At the DFT-PBEsol level, orthorhombic RuRhPtAl3 (Amm2, No. 38) (+3% biaxial (001) strain at constant perpendicular cell length) shows a density of states N(E) averaged over approximately E_F ± 0.2 eV of 0.245 states/eV per atom, a ΔE vs. the undeformed cell of 34.11 meV/atom and a mean in-plane stress (negative in compression) of 12.53 GPa.

Measurements on NbC (Fm-3m) find a zone-centre TO phonon of 17 THz (zone-centre optical mode, TO and LO not distinguished). At the BEEF-vdW level, rock-salt columbium carbide (Fm-3m, No. 225) (remark: without LO-TO splitting) shows a maximum zone-center phonon frequency (no LO-TO splitting) of 512 cm^-1.

Measurements on IrO2 (P42/mnm) find a formation enthalpy of -240.16 kJ/mol (298 K). According to DFT (LDA), rutile-type iridium(IV) oxide has a heat of formation of -1.27 eV per atom.

According to r²SCAN+rVV10, orthorhombic NiAgC4N4 (Cmcm, No. 63) has a magnetization M of 0.10 Bohr magnetons per atom.

At the DFT-PBEsol level, cubic CaLaAuCu (F-43m, No. 216) shows a density of states N(E) averaged over approximately E_F ± 0.2 eV of 0.688 states/eV per atom, a mean carrier speed at the Fermi energy of 4.628 10⁵ m/s, a shear modulus (VRH average) of 24.24 GPa, a modulus of elasticity (Hill average) of 64.39 GPa, an elastic tensor component C11 of 90.97 GPa and an elastic tensor component C12 of 48.31 GPa.

At the DFT-HSE06 level, hexagonal ZrAuPb (P-6m2, No. 187) shows a B_0 of 105 GPa.

When unstrained NaBO2 (R-3c) is measured, the volume is 11.08 Å³/atom (diffraction). At the DFT (LDA) level, orthorhombic sodium metaborate (NaBO2) (Cmc2_1, No. 36) (uniaxially strained by +3% along [010]) (remark: doubtful: it relaxed to a cell whose proportions differ from the given one's by over 8%) shows an atomic volume of 11.7 A^3/atom.

According to SevenNet-0 (machine-learned potential), tetragonal HfZr2Rh (P4/mmm, No. 123) has an elastic tensor component C44 of 11.50 GPa, a Hill-averaged Poisson ratio of 0.441, a longitudinal wave speed c_L in a polycrystal of 3.820 km s⁻¹, a v_t (polycrystal) of 1.244 km s⁻¹ and a Θ_D (elastic) of 154.2 K.

According to DFT-HSE06, orthorhombic In2BiSbS6 (Pmn2_1, No. 31) (+1.5% biaxial (100) strain at constant perpendicular cell length) has a calculated E_g (direct) of 2.453 eV, a ΔE vs. the undeformed cell of 1.634 meV/atom and a mean in-plane stress (negative in compression) of 0.681 GPa.

As measured, MnAl (τ, P4/mmm) has an ordered moment of 1.94 μB (for Mn). At the DFT (LDA) level, tetragonal manganese aluminum (MnAl) (P4/mmm, No. 123) shows a density of states N(E) averaged over approximately E_F ± 0.2 eV of 1.034 states/eV per atom, a mean carrier speed at the Fermi energy of 2.764 10⁵ m/s, a spin polarisation of the electronic states near the Fermi level of -80.99 % and a largest atomic spin magnetic moment of 1.727 μ_B.

Experiment gives ScP (Fm-3m) a band gap of 1.1 eV. According to DFT-r2SCAN, hexagonal scandium monophosphide (ScP) (P6_3/mmc, No. 194) has a calculated band gap E_g of 0.00 eV.

At the SCAN level, trigonal lithium hexafluorotitanate (Li2TiF6) (P-31m, No. 162) shows a heat of formation of -3.53 eV per atom.

According to PET-OMat-S (machine-learned potential), tetragonal La2MnO4 (I4/mmm, No. 139) (remark: not the ground state) has a lowest optical-branch frequency at the BZ center (negative for an imaginary mode) of 110.2 cm^-1.

According to WC, MoPt2-type VPt2 (Immm, No. 71) has a density of states N(E) averaged over approximately E_F ± 0.2 eV of 0.697 states/eV per atom and a mean carrier speed at the Fermi energy of 4.581 10⁵ m/s.

At the r²SCAN+D3(BJ) level, trigonal BaVBiO6 (P312, No. 149) shows an electron band mass of 0.56 m_0.

At the DFT-r2SCAN level, rhombohedral Pb2Ge3 (R-3m, No. 166) shows a density of states N(E) averaged over approximately E_F ± 0.2 eV of 0.280 states/eV per atom.

According to DFT-PBEsol, rhombohedral BaHfAs2 (R-3m, No. 166) has a heat of formation of -1.08 eV per atom.

According to MACE-MPA-0 (machine-learned potential), Mg2Hf2Ti (I4/mmm) has a heat of formation of 0.01 eV per atom.

According to MACE-MPA-0 (machine-learned potential), Zr3Ni (P4/mmm) (remark: without LO-TO splitting) has a maximum zone-center phonon frequency (no LO-TO splitting) of 154 cm^-1.

According to rVV10, trigonal Ga6Se5S (P3m1, No. 156) (at p = 6 GPa) (remark: without LO-TO splitting) has a maximum zone-center phonon frequency (no LO-TO splitting) of 333 cm^-1.

According to DFT-PBEsol, tetragonal YTaGe (P4/nmm, No. 129) has an atomic volume of 20.5 A^3/atom.

According to PET-OMAD-S (machine-learned potential), tetragonal AZTS (Ag2ZnSnS4) (I-42m, No. 121) ((001) biaxial strain, ε = +1%) has a lowest optical-branch frequency at the BZ center (negative for an imaginary mode) of 51.44 cm^-1.

According to DFT-PBEsol, tetragonal Cu3AsTe4 (I-42m, No. 121) has a B_0 of 60 GPa.

At the r²SCAN+D3(BJ)-ATM level, trigonal BaBiPO6 (P312, No. 149) shows an atomic volume of 14.5 A^3/atom.